Computed values

When monoclinic Sr2TaNbO7 (Cm) is calculated with HSE06, the computed band-gap energy is 5.86 eV.
We ran HSE06 on tetragonal HgZnTe2 (I-42d) and found that its computed band-gap energy is 0.95 eV.
When rhombohedral SrCaNBr (R-3m) is calculated with LDA, the computed band-gap energy is 2.10 eV.
We ran r2SCAN on rhombohedral Ti2SnN (R-3m) (cell parameters taken from Ti2GeN) and found that its computed band-gap energy is 0.00 eV.
Measurements on La2O3 (P-3m1) at ambient pressure find a band gap of 5.5 eV (optical edge). We ran HSE12+SOC on trigonal La2O3 (P-3m1) (at 8 GPa) and found that its computed band-gap energy is 5.69 eV.
We ran DSH on monoclinic La2TeSeS (P2/m) and found that its computed band-gap energy is 2.21 eV.
We ran LDA on orthorhombic PbSi4C (Imm2) (uniaxial [010] strain of -2.4%) and found that its computed band-gap energy is 0.00 eV.
When SrPbHf2S2O4 (Cm) is calculated with DD-r2SCANH, the computed band-gap energy is 3.41 eV.
When trigonal BaCa2Sb2 (P-3m1) is calculated with revM11, the computed band-gap energy is 5.89 eV.
We ran HSE06 on monoclinic V4Ni (C2/m) (+3% biaxial strain parallel to (001)) and found that its computed band-gap energy is 0.00 eV.
When cubic TiAuAl (F-43m) (cell parameters taken from HfAuAl) is calculated with GW (G₀W₀@r2SCAN), the computed band-gap energy is 0.78 eV.
We ran HSE06 on Cs2RbPF6 (Fm-3m) (on the lattice of Cs2RbAsF6) and found that its computed band-gap energy is 5.09 eV.